{"compound": "tetragonal ZrTi2CuN", "space_group": "P4/mmm", "method": "PET-MAD-S 1.6 (machine-learned potential)", "volume [Å³ per atom]": 14.6}
{"compound": "rhombohedral CdAs2PbO6", "space_group": "R3", "method": "SevenNet-l3i5 (machine-learned potential)", "volume [Å³ per atom]": 17.8}
{"compound": "rhombohedral ordered CdS0.8Se0.2", "space_group": "R3m", "system": "under an applied pressure of 8 GPa", "method": "B3LYP", "volume [Å³ per atom]": 24.3}
{"compound": "tetragonal ordered HgSe0.125Te0.875", "space_group": "P-4m2", "method": "BLYP+D3(BJ)", "volume [Å³ per atom]": 33.5}
{"compound": "rhombohedral Ba2IrCu", "space_group": "R3m", "method": "PET-OMAD-S (machine-learned potential)", "volume [Å³ per atom]": 34.5}
{"compound": "Na2GaAlO4", "space_group": "I-4", "method": "DFT (PBEsol)", "volume [Å³ per atom]": 12.6}
{"compound": "hexagonal Ni3SbSn2", "space_group": "P6/mmm", "method": "SevenNet-l3i5 (machine-learned potential)", "volume [Å³ per atom]": 17.9}
{"compound": "orthorhombic FeRu3Ga12", "space_group": "Amm2", "method": "DFT (PBEsol)", "volume [Å³ per atom]": 16.9}
{"compound": "cubic Ba2ZrPbO6", "space_group": "Fm-3m", "system": "-0.5% strain applied along the [111] axis", "method": "DFT (PBEsol)", "volume [Å³ per atom]": 15.0}
{"compound": "orthorhombic Ti3B4", "space_group": "Immm", "method": "SOGGA", "volume [Å³ per atom]": 9.5}
{"compound": "α-cristobalite SiO2", "system": "+2% (110) biaxial strain", "experiment": "unstrained SiO2 (P41212): volume 14.27 Å³/atom (diffraction)", "method": "BEEF-vdW", "volume [Å³ per atom]": 15.0}
{"compound": "TiCu2Al", "space_group": "Fm-3m", "experiment": "volume 13.66 Å³/atom (diffraction)", "method": "hybrid DFT (HSE06)", "volume [Å³ per atom]": 13.5}
{"compound": "B5PAsSb3", "space_group": "R3m", "system": "+0.75% biaxial strain in the (10-10) plane", "method": "DFT (r2SCAN)", "volume [Å³ per atom]": 16.1}
{"compound": "MoAl3Cu2", "space_group": "P4/mmm", "method": "DFT (r2SCAN)", "volume [Å³ per atom]": 13.7}
{"compound": "tetragonal Cu2GaScTe4", "space_group": "I-4", "method": "DFT (r2SCAN)", "volume [Å³ per atom]": 28.9}
{"compound": "Fe2Pd3Cu", "space_group": "P4/mmm", "method": "DFT (PBEsol)", "volume [Å³ per atom]": 13.2}
{"compound": "cubic RbCsS", "space_group": "F-43m", "method": "DFT (r2SCAN)", "volume [Å³ per atom]": 42.5}
{"compound": "Pb6SSe3Te2", "space_group": "C2/m", "method": "DFT (PBEsol)", "volume [Å³ per atom]": 29.6}
{"compound": "hexagonal HgScAu2Si2", "space_group": "P-6m2", "system": "+4.5% (0001) biaxial strain", "method": "DFT (LDA)", "volume [Å³ per atom]": 18.1}
{"compound": "rock-salt GaP", "space_group": "Fm-3m", "experiment": "GaP (F-43m): volume 20.24 Å³/atom (diffraction)", "method": "DFT (PBEsol)", "volume [Å³ per atom]": 16.5}
{"compound": "tetragonal Ag2ZnPbSe4", "space_group": "I-4", "method": "PBE0-1/3", "volume [Å³ per atom]": 27.0}
{"compound": "InAl3N2As2", "space_group": "Cm", "method": "hybrid DFT (HSE06)", "volume [Å³ per atom]": 16.7}
{"compound": "tetragonal Hf4CoAg", "space_group": "P4/mmm", "method": "PET-OMat-S (machine-learned potential)", "volume [Å³ per atom]": 19.2}
{"compound": "ceria (CeO2)", "system": "-1.5% strain applied along the [001] axis", "experiment": "unstrained CeO2 (Fm-3m): volume 13.18 Å³/atom (298 K, diffraction)", "method": "SOGGA", "volume [Å³ per atom]": 12.9}
{"compound": "rhombohedral LaIrH6", "space_group": "R-3m", "system": "+1.2% (11-20) biaxial strain", "method": "r²SCAN+D3(BJ)", "volume [Å³ per atom]": 9.4}
{"compound": "4Hb-TaS2", "system": "-1% (0001) biaxial strain", "experiment": "unstrained TaS2 (Fmm2): volume 35.06 Å³/atom (diffraction)", "method": "HSE06+D3(BJ)", "volume [Å³ per atom]": 17.5}
{"compound": "orthorhombic BaPb2F6", "space_group": "Immm", "method": "DFT (PBEsol)", "volume [Å³ per atom]": 17.8}
{"compound": "orthorhombic Sr2CdO3", "space_group": "Imm2", "system": "+1.6% (001) biaxial strain", "method": "hybrid DFT (HSE06)", "volume [Å³ per atom]": 16.1}
{"compound": "monoclinic ordered Hf0.5Zr0.5S2", "space_group": "C2/m", "method": "rev-vdW-DF2", "volume [Å³ per atom]": 22.9}
{"compound": "rhombohedral NaHF2", "space_group": "R-3m", "experiment": "volume 11.98 Å³/atom (diffraction)", "method": "PET-MAD-S 1.6 (machine-learned potential)", "volume [Å³ per atom]": 11.7}
{"compound": "Sc6Au4AlIn", "space_group": "I4/mmm", "method": "AM05", "volume [Å³ per atom]": 19.3}
{"compound": "tetragonal BeTe", "space_group": "P4/nmm", "method": "rev-vdW-DF2", "volume [Å³ per atom]": 23.5}